Simulation summary

| Crystal | Space group | Case | Method | Remark | Result | experimental value |
|---|---|---|---|---|---|---|
| GeSi | Pmma, No. 51 | [001] axis strained uniaxially by +2.4% | Tersoff (force field) | - | softest optical mode frequency at q = 0 (negative if unstable) 182.6 cm^-1 | - |
| gallium aluminum oxide (GaAlO3) | Cm, No. 8 | - | DFT (PBEsol) | - | calculated smallest direct gap 3.299 eV | GaAlO3 (alloy, R-3c): band gap = 6.45 eV (film, XPS energy-loss onset) |
| VTiCN | P4/mmm | - | r2SCAN meta-GGA | - | calculated VBM–CBM gap 0.0 eV | - |
| Al4As3P | Pmm2, No. 25 | +3% biaxial strain parallel to (001), zero out-of-plane strain | DFT (PBE) | - | strain-induced change in total energy 19.23 meV/atom; mean biaxial stress (tension positive) 4.227 GPa | - |
| tetragonal Mn2Sb | P4/nmm | - | r2SCAN meta-GGA | - | electronic density of states near the Fermi level (within about 0.4 eV) 0.593 states/eV per atom; largest on-site spin moment 3.801 μ_B | ordered moment = 2.13 μB (Cu2Sb type, for Mn, site M(I)) |
| CaCu5-type Cu5Y | - | - | r2SCAN meta-GGA | doubtful: the average over energy may be far from the value at the Fermi level itself, and can even change the other way | electronic density of states near the Fermi level (within about 0.2 eV) 0.519 states/eV per atom | - |
| HgPbSSe | R3m, No. 160 | - | DFT-LDA | - | mean atomic volume 31 A^3/atom | - |
| caesium germanium chloride (CsGeCl3) | R3m, No. 160 | - | r2SCAN meta-GGA | - | mean atomic volume 32 A^3/atom | - |